Simulation summary

At the DFT (PBEsol) level, Zn3InGaO6 (R3m, no. 160) (+2.4% [1-100] uniaxial strain) shows an electron effective mass m* of 0.18 m_0. As measured, unstrained Zn3InGaO6 (R-3m) has an electron mass of 0.2 m_e (Seebeck coefficient against carrier density).

According to MS2, PbZrO3 (I4/m) has an electron effective mass m* of 0.41 m_0.

According to revPBE, PbCdS2O6 (Pm, no. 6) has an electron effective mass m* of 1.05 m_0.

According to PBE+D3, In5AlP6 (Cm, no. 8) (-1% [001] uniaxial strain) has an electron effective mass m* of 0.08 m_0.